Calculated properties

PET-OMat-S (machine-learned potential) gives Nb4SbAsN2 (space group Pc) a K0 of 162 GPa.
PBE predicts that K6MgTe4 (space group P63mc) has a formation enthalpy of -1.1 eV per atom.
r2SCAN gives Li4AlGa3O8 (space group P1) (-2.4% biaxial strain in the (001) plane) a distance from Al to its farthest first-shell neighbor of 1.767 angstrom and an εzz (z normal to the (001) plane) of 2.245 %.
PBE predicts that CSi2N4 (space group P21/m) has a directionally averaged hole effective mass (harmonic mean) of 1.021 m_0.
PBEsol gives germanium disulfide-II a lowest zone-center optical phonon frequency (negative if imaginary) of 88.92 cm-1.
rSCAN predicts that RuSi2 (space group Fm-3m) (remark: without LO-TO splitting) has a highest-frequency Γ mode without LO–TO splitting of 261 cm-1.
vdW-DF-cx gives ordered ZnS0.25Se0.5Te0.25 (space group Pmm2) an average volume per atom of 23 Å³/atom.
MACE-MPA-0 (machine-learned potential) predicts that Hg2AsCl (space group R3m) (remark: without LO-TO splitting) has a highest-frequency Γ mode without LO–TO splitting of 186 cm-1.
PBE gives Li2ScTa (space group Pmm2) an average volume per atom of 19 Å³/atom.
LDA predicts that Cd3HgZn2S6 (space group Cm) (remark: doubtful: it includes the strain energy of another functional's geometry) has a formation enthalpy of -0.7 eV per atom.
PBE gives t-tellurium a Voigt–Reuss–Hill shear modulus of 14.80 GPa, a Hill-averaged Young's modulus of 35.90 GPa, an elastic constant C11 of 28.91 GPa, an elastic constant C12 of 6.88 GPa and an elastic constant C13 of 19.92 GPa. Measurements on Te (P3221) find a shear modulus of 16.7 GPa (polycrystal, 298 K), a Young's modulus of 39 GPa, a C11 of 32.7 GPa (trigonal, single crystal, constant electric field), a C12 of 8.45 GPa (single crystal) and a C13 of 24.9 GPa (trigonal, single crystal, constant electric field).
LDA predicts that W2TaN3 (space group P-6m2) has an average volume per atom of 10 Å³/atom.
EAM (force field) gives Ni2AuAg (space group Pmm2) (uniaxial [100] strain of -2%) an average volume per atom of 14 Å³/atom.
AM05 gives HgTl2Te4 (space group I-4) a calculated band-gap energy of 0.0 eV.
PBEsol gives HfSn3O8 (space group Fmm2) (at 3 GPa) a calculated band-gap energy of 2.8 eV.
r2SCAN gives ordered Ti0.2Zr0.8N (space group Immm) an average volume per atom of 12 Å³/atom.
LDA+U predicts that CdNiCl4 (space group C2/m) (under uniaxial strain of +2.4% in the [010] direction, other dimensions fixed) has a total magnetic moment per atom of 0.3 Bohr magnetons per atom.
PBE gives RhCoAs (space group Pnma) (uniaxial [010] strain of +1.2%) a unit-cell parameter a of 5.920 angstrom, a lattice parameter b of 3.833 angstrom, a cell parameter along the c axis of 6.987 angstrom, a density ρ of 9.920 g/cm³, an average nearest-neighbor distance ⟨dNN⟩ of 2.354 angstrom and a minimum distance from As to its nearest neighbors of 2.299 angstrom. Experimentally, RhCoAs (Pnma) has a = 5.918, b = 3.746, c = 7.029 Å (diffraction, on the paper's own axes).
LDA gives NiPtAu2 (space group P-6m2) (cell parameters taken from PdPtAu2) a total magnetic moment per atom of 0.1 Bohr magnetons per atom.
PBEsol gives rutile-type calcium bromide (uniaxial [110] strain of -2%) a unit-cell parameter a of 6.661 angstrom, a cell parameter along the c axis of 4.382 angstrom, a density ρ of 3.415 g/cm³, an average nearest-neighbor distance ⟨dNN⟩ of 2.854 angstrom, a minimum distance from Ca to its nearest neighbors of 2.836 angstrom and a distance from Ca to its farthest first-shell neighbor of 2.881 angstrom. When unstrained CaBr2 (Pnnm) is measured, the density is 3.353 g/cm³ (given as specific gravity).
PBE gives Hf3ZrO8 (space group C2/m) (-1% biaxial strain in the (001) plane) a directionally averaged hole effective mass (harmonic mean) of 2.119 m_0, a strain-induced change in total energy of 2.403 meV/atom and a ⟨σ∥⟩ (tension positive) of -3.068 GPa.
LAK gives Cd5Hg3S7Se (space group R3m) a directionally averaged hole effective mass (harmonic mean) of 0.302 m_0.
PBE gives HfSnSi2O8 (space group Pm) a calculated minimum vertical band gap of 2.117 eV.
PBE gives NaNdS2 (space group R-3m) (+1% equibiaxial strain in (0001)) a unit-cell parameter a of 4.172 angstrom, a cell parameter along the c axis of 19.73 angstrom, a density ρ of 3.876 g/cm³, an average nearest-neighbor distance ⟨dNN⟩ of 2.878 angstrom, a minimum distance from Nd to its nearest neighbors of 2.838 angstrom and a distance from Nd to its farthest first-shell neighbor of 2.838 angstrom. Experiment gives unstrained NaNdS2 (R-3m) a = 4.089, c = 20.024 Å (powder, diffraction).
PBEsol gives WZ aluminum arsenide (remark: without LO-TO splitting) a highest-frequency Γ mode without LO–TO splitting of 357 cm-1. Experiment gives AlAs (zinc blende, F-43m) a highest zone-centre phonon of 363 cm⁻¹ (Raman).
LDA predicts that Nb2MnB2 (space group P4/mbm) (spin-paired calculation) (remark: doubtful: it includes the strain energy of another functional's geometry) has a total energy relative to the ferromagnetically initialized calculation of 3.19 meV per Mn atom.
PBE predicts that Cr2Nb2C3 (space group I4/mmm) has an electronic density of states near the Fermi level (within about 0.2 eV) of 0.902 states/eV per atom, a near-EF spin polarization of 38.28 % and a largest local spin magnetic moment μ_spin of 0.789 μ_B.
HSE06@PBE gives a 2D slab of Sb2SeTe2 (under an in-plane biaxial strain of -0.5%) a VBM depth below vacuum of 5.1 eV.
WC gives Ge6SeTe5 (space group Cm) an electron effective mass of 0.25 m_0.
LDA predicts that melonite (nickel ditelluride) has an electronic density of states near the Fermi level (within about 0.2 eV) of 0.522 states/eV per atom and a Fermi-surface average of vF of 6.233 10⁵ m/s.
PBE gives C15 HfW2 (space group Fd-3m) (+1% uniaxial strain along [111]) an electronic density of states near the Fermi level (within about 0.2 eV) of 0.435 states/eV per atom, a strain-induced change in total energy of 1.486 meV/atom and a uniaxial stress (+ tensile, − compressive) of 2.683 GPa.
PBE predicts that ordered LuTa0.5Nb0.5O4 (space group P2) (+2.4% biaxial strain parallel to (010), zero out-of-plane strain) has an average nearest-neighbor distance ⟨dNN⟩ of 1.998 angstrom, a minimum distance from Nb to its nearest neighbors of 1.880 angstrom and a distance from Nb to its farthest first-shell neighbor of 2.020 angstrom.